2H-SnS2 (space group P-3m1) by r2SCAN+D3(BJ) => computed widest gap near the Fermi level 1.847 eV, computed gap between filled and empty levels 1.847 eV [measured: band gap 2.25 eV (2H polytype, hexagonal layered, single crystal, 300 K, FTIR optical absorption)]
rhombohedral HfSiC₂ (space group No. 160) by PBEsol0 => computed widest gap near the Fermi level 2.714 eV, computed gap between filled and empty levels 2.714 eV
trigonal Al₆PAs₅ (space group No. 156), neutral vacant arsenic site (site 4 of 5), 48-atom cell by HSE06 => computed widest gap near the Fermi level 0.512 eV, computed gap between filled and empty levels 0.000 eV
orthorhombic Ga₃AlAs₄ (space group No. 23), tin dopant on an aluminum site, under +0.5% of biaxial strain in the (100) plane, 1 in 4 by AM05 => computed widest gap near the Fermi level 0.452 eV, computed gap between filled and empty levels 0.000 eV [measured: Ga0.75Al0.25As (alloy, F-43m): band gap 1.81 eV (film, 300 K, direct, reflectivity)]
MoSeTe (space group P-3m1), P substituting for Te, under +1.2% of biaxial strain in the (0001) plane (on the ordered crystal's own axes), 1 in 8 by rev-vdW-DF2 => computed widest gap near the Fermi level 0.334 eV, computed gap between filled and empty levels 0.000 eV
tetragonal Li₂CdGeSe₄ (space group No. 121), zinc dopant on a cadmium site, 1 in 5 by r2SCAN+D3(BJ)-ATM => computed widest gap near the Fermi level 1.901 eV, computed gap between filled and empty levels 1.901 eV [measured: undoped Li2CdGeSe4 (orthorhombic): band gap 2.5 eV]
tetragonal Na₂Li₂Ba₃SrH₁₂ (space group No. 115) by HSE06@PBE => computed widest gap near the Fermi level 2.818 eV, computed gap between filled and empty levels 2.818 eV
rhombohedral Li₂TaNbO₆ (space group No. 146), neutral vacant lithium site (site 2 of 2), 40-atom cell by PBE => computed widest gap near the Fermi level 3.258 eV, computed gap between filled and empty levels 0.000 eV
monoclinic GeSi₃O₈ (space group No. 5) by PBE0@PBE => computed widest gap near the Fermi level 7.506 eV, computed gap between filled and empty levels 7.506 eV
monoclinic Hf₂ZrTiO₈ (space group No. 6) by PBEsol => computed widest gap near the Fermi level 2.916 eV, computed gap between filled and empty levels 2.916 eV
Ba2AlTaO6 (space group P4/mmm), Sn substituting for Al, 1 in 4 by PBEsol => computed widest gap near the Fermi level 1.321 eV, computed gap between filled and empty levels 0.000 eV
rhombohedral Al₃NO₃ (space group No. 166), germanium dopant on a nitrogen site, 1 in 4 by PBE+D3(BJ) => computed widest gap near the Fermi level 0.619 eV, computed gap between filled and empty levels 0.000 eV
monoclinic Na₄Mg₄Sb₃P (space group No. 8) by HSE06 => computed widest gap near the Fermi level 1.146 eV, computed gap between filled and empty levels 1.146 eV
hexagonal CdZn₂Te₃ (space group No. 186) by HSEsol => computed widest gap near the Fermi level 1.671 eV, computed gap between filled and empty levels 1.671 eV
AgAl5S8 (space group F-43m), neutral Ag-on-S antisite (next to 1 Ag and 3 Al), 28-atom cell by vdW-DF-cx => computed widest gap near the Fermi level 0.972 eV, computed gap between filled and empty levels 0.000 eV
GeSi3 (space group P3m1), P substituting for Si (site 8 of 9), 1 in 27 by HSEsol => computed widest gap near the Fermi level 0.509 eV, computed gap between filled and empty levels 0.000 eV
orthorhombic Al₃As₂Sb (space group No. 44) by LAK => computed widest gap near the Fermi level 1.630 eV, computed gap between filled and empty levels 1.630 eV
trigonal GaAlN₂ (space group No. 156), neutral aluminum interstitial, 36-atom cell by PBEsol => computed widest gap near the Fermi level 1.300 eV, computed gap between filled and empty levels 0.239 eV
WMoSSe3 (space group P3m1), Te substituting for Se (site 1 of 3), 1 in 12 by HSE06@PBE => computed widest gap near the Fermi level 1.185 eV, computed gap between filled and empty levels 1.185 eV
trigonal gallium phosphide (GaP) (space group No. 156), lead dopant on a gallium site, 1 in 18 by PBE+D3(BJ) => computed widest gap near the Fermi level 0.599 eV, computed gap between filled and empty levels 0.000 eV [measured: undoped GaP (phase not stated): band gap 2.3 eV (indirect, approximate)]
chalcopyrite CuBS₂, beryllium dopant on a boron site, 1 in 8 by r2SCAN => computed widest gap near the Fermi level 1.998 eV, computed gap between filled and empty levels 0.000 eV [measured: CuBS2 (I-42d): optical gap 3.61 eV (at an unstated temperature, by diffuse reflectance, on a powder)]
orthorhombic Sc₅InN₆ (space group No. 65), oxygen dopant on a nitrogen site (site 3 of 4), 1 in 12 by PBEsol => computed widest gap near the Fermi level 0.350 eV, computed gap between filled and empty levels 0.000 eV
cubic barium zirconate (space group No. 221), nitrogen dopant on an oxygen site, 16.7% N by TPSS => computed widest gap near the Fermi level 1.730 eV [measured: undoped BaZrO3 (cubic perovskite, Pm-3m): band gap 4.76 eV (UV-visible transmittance)]
cubic tungsten trioxide by LDA => computed widest gap near the Fermi level 0.379 eV, computed gap between filled and empty levels 0.379 eV [measured: WO3 (phase not stated): band gap 2.8 eV (orthorhombic)]